crystal & symmetry & system & lab value & functional & remark & result \\
\hline
Li$_2$CaBr$_4$ (lithium calcium bromide) & C2/m & - & - & rMGGAC & - & mean electron mass 1.04 m_e \\
Y$_8$SnSb$_3$Te$_4$ & R$\bar{3}$m & - & - & LDA & - & density of states within about 0.4 eV of the Fermi level 0.364 states/eV per atom \\
Cu$_4$Al intermetallic & P2$_1$/m & (010) surface, 8.3 Å thin film & - & r²SCAN & - & work function 4.88 eV \\
Cr$_3$GeC & Cmcm & Si atom occupying a Ge lattice site, 1 of 6 replaced & - & GGA-PBEsol & - & density of states within about 0.4 eV of the Fermi level 1.010 states/eV per atom; spin polarisation near the Fermi level 4.01 %; largest spin moment on one atom 0.625 μB \\
monoclinic WO3 & P21/c & Mg substituting for W (site 1 of 2), 1 in 8 & - & GGA-PBEsol & - & lattice constant a 7.660 Å; lattice constant b 7.673 Å; lattice constant c 10.85 Å; mean distance from the doped site to its 6 nearest neighbours 2.008 Å; change in volume per atom 2.874 % \\
Ca2Pd2Au3 & C2/m & (001) surface, 6.4 Å film & - & r2SCAN+SOC & doubtful: it includes the strain energy of another functional's geometry & surface energy 1.21 J/m2 \\
Rh4Pd & Immm & (001) surface, 6.7 Å film & - & r2SCAN+D3(BJ) & - & density of states within about 0.2 eV of the Fermi level 1.974 states/eV per atom \\
V$_3$Ru intermetallic & Fm$\bar{3}$m & (110) surface, 8.4 Å thin film & - & mBEEF & - & density of states within about 0.2 eV of the Fermi level 1.006 states/eV per atom \\
Sr$_2$Zn$_3$Ga$_5$ intermetallic & P$\bar{4}$m2 & - & - & r²SCAN & - & lattice constant a 4.341 Å; lattice constant c 10.82 Å \\
ordered HfAs$_{0.5}$P$_{0.5}$ & R$\bar{3}$m & (10$\bar{1}$0) surface, 5.3 Å thin film & - & GGA-PBEsol & - & density of states within about 0.2 eV of the Fermi level 0.733 states/eV per atom \\
Rb$_2$MnI$_6$ (rubidium manganese iodide) & Fm$\bar{3}$m & (111) surface, 19.2 Å thin film & - & PBEsol+DMFT & - & largest lasting moment of a d shell in the paramagnet 3.751 μB; largest instantaneous moment of a d shell 3.919 μB \\
ordered Hg$_{0.4}$Zn$_{0.6}$Se & Cm & neutral Se vacancy (site 2 of 5), 30-atom host supercell & - & HSE & - & calculated widest gap near the Fermi level 1.109 eV; calculated gap between filled and empty levels 1.109 eV \\
YZrB$_4$ (yttrium zirconium boride) & P6/mmm & neutral antisite Zr on the Y sublattice, relative to the pure elements, supercell of 24 atoms & - & OFR2 & doubtful: it includes the strain energy of another functional's geometry & defect formation energy -0.93 eV \\
Au$_5$Ag$_6$Sn intermetallic & Immm & (001) surface, 6.1 Å thin film & - & HSE & - & calculated band gap 0.00 eV \\
Ni3Ge & - & (100) film, about 9 Å thick, with Cu for the outermost Ni & - & GGA-PBEsol & - & mean distance to the nearest neighbour 2.457 Å; height between the outermost atoms 7.396 Å; distance from a replaced site to the nearest atom of the rest of the film 2.474 Å \\
AcZn2VN4 & I-42m & - & - & r²SCAN & - & energy of formation -0.83 eV/atom \\
La$_2$Rh$_3$ZnSi$_4$ (lanthanum rhodium zinc silicide) & P$\bar{4}$m2 & neutral antisite Zn on the Si sublattice (site 1 of 3), relative to the pure elements, supercell of 40 atoms & - & r²SCAN & - & defect formation energy 1.02 eV \\
Ba$_2$MgO$_3$ (barium magnesium oxide) & C2/c & - & - & HSE & - & shortest distance between two atoms 1.942 Å \\
K$_2$Li$_2$HfSe$_4$ (potassium lithium hafnium selenide) & C2/m & neutral Li vacancy, relative to the pure elements, supercell of 27 atoms & - & r²SCAN & - & defect formation energy 3.08 eV \\
Ti$_2$NbIn intermetallic & Cmcm & - & - & HSE12s & - & calculated band gap 0.00 eV \\
Cs2TeI4 & I4/mmm & neutral Cs vacancy, 28-atom cell & - & GGA-PBEsol & - & calculated widest gap near the Fermi level 1.483 eV; calculated gap between filled and empty levels 0.000 eV \\
YSeO$_3$F & P2$_1$/m & (010) surface, 3.5 Å thin film & - & HSE & - & surface energy 0.54 J/m2 \\
Y$_2$Rh$_2$Zn intermetallic & C2/c & (100) surface, 4.8 Å thin film & - & GGA-PBEsol & - & work function 2.98 eV \\
SrReO$_3$ (strontium rhenium oxide) & C2/m & (001) surface, 12.5 Å thin film & - & GGA-PBEsol & - & work function 3.53 eV \\
TiHf2NbC4 & R3m & (11-20) surface, 8.0 Å film & - & r²SCAN & - & mean distance to the nearest neighbour 2.156 Å; distance between the film's outermost nuclei 6.465 Å; shortest distance between two atoms 2.049 Å \\
Mg$_6$ZnGa intermetallic & Amm2 & neutral Mg vacancy (site 2 of 4), 32-atom host supercell & - & LDA & - & density of states within about 0.4 eV of the Fermi level 0.336 states/eV per atom \\
sodium monophosphide (NaP) & - & film, in (001) orientation,, approx. thickness 10 Å, Cs instead of the outermost Na & - & TASK & - & ionization energy 0.60 eV \\
SrLa$_2$Cu$_6$ intermetallic & - & film, in (10$\bar{1}$0) orientation,, ~13 Å slab cut parallel to {11-20} of the hexagonal parent structure, with Li occupying the outermost Cu sites & - & HSE & - & density of states within about 0.2 eV of the Fermi level 0.555 states/eV per atom; spin polarisation near the Fermi level 8.54 %; largest spin moment on one atom 0.191 μB \\
VCrRuGa intermetallic & F$\bar{4}$3m & (110) surface, 8.4 Å thin film & - & SCAN+rVV10 & doubtful & work function 4.85 eV \\
Sb$_2$WO$_6$ & C2/m & - & Sb2WO6 (P-1): band gap 2.38 eV (nanostructure, UV-vis absorption edge of a suspension) & HSE & - & calculated band gap 2.30 eV \\
Sc$_2$InN (scandium indium nitride) & P6$_3$/mmc & - & - & PET-MAD-S 1.6 (machine-learned potential) & - & energy of formation -1.35 eV/atom \\
Ni$_5$Ge (nickel germanide) & - & film, in (100) orientation,, slab thickness of about 11 Å & - & r²SCAN & - & density of states within about 0.2 eV of the Fermi level 0.891 states/eV per atom; spin polarisation near the Fermi level -56.70 %; largest spin moment on one atom 0.595 μB \\